Calculated properties

formula	space group	case	method	remark	result	measured
Sb₂SeTe₂	-	ultrathin sheet	r2SCAN	-	unit-cell edge length a 4.209 Å; length of lattice vector b 7.278 Å; thickness between the outermost atoms 7.534 Å	-
ScAl2B3N6	Cm	neutral B interstitial, 36-atom cell	HSE06	-	computed largest energy gap near the Fermi level 1.485 eV; computed energy gap between occupied and unoccupied states 0.000 eV	-
Fe₂ScGeC	Cmcm, No. 63	-	r2SCAN	-	net magnetization 0.44 μ_B/atom	-
Ca₃SiO	Imma, No. 74	Cr_Ca center (10-fold site), Cr doping level: 16.7%	PBEsol+U	-	net spin magnetisation per cell 4.074 μB; largest atomic spin magnetic moment 3.333 μB	-
GaPdCaSr	Amm2, No. 38	(110) facet, 10.7 Å thick film	HSE06	-	computed energy gap 0.00 eV	-
Pd₃K₂Te₄	Fmmm, No. 69	(001) facet, 6.7 Å thick film	r2SCAN	-	electron affinity (EA) 2.86 eV	-
Mo₂W₃Nb₂	R-3m, No. 166	neutral V_W center (next to 1 Mo, 3 Nb and 4 W), cell size N_atoms = 28	LDA	-	density of states N(E) averaged over approximately EF ± 0.4 eV 0.616 states/eV per atom	-
Pd₆CoMn	P4/mmm, No. 123	neutral V_Co center, 32-atom host supercell, chemical potentials taken from the elemental phases	HSE06	doubtful: it includes the strain energy of another functional's geometry	formation enthalpy 2.50 eV	-
BaPd2Au	R-3m	(11-20) surface, 11.6 Å film	HISS	-	WF 3.46 eV	-
Ga₂Ti	I4₁/amd, No. 141	(001) facet, 18.1 Å thick film	r2SCAN	-	average nearest-neighbor distance 2.677 Å; slab thickness d between the centres of the outermost atoms 16.49 Å; shortest interatomic distance 2.647 Å	-
Cs₄STe	R-3m, No. 166	-	MACE-MPA-0 (machine-learned potential)	-	Hill shear modulus 5.83 GPa; Hill Young's modulus EH 15.49 GPa; Poisson's ratio from the Hill-averaged bulk and shear moduli 0.328; vL (polycrystal) 2.495 km/s; shear sound speed (polycrystalline) 1.264 km/s; θD from the mean sound velocity 112.7 K	-
AlLaO₃	Imma, No. 74	-	PBEsol	-	volume per atom 10.8 Å³/atom	AlLaO3 (Pm-3m): volume 11.11 Å³/atom (diffraction)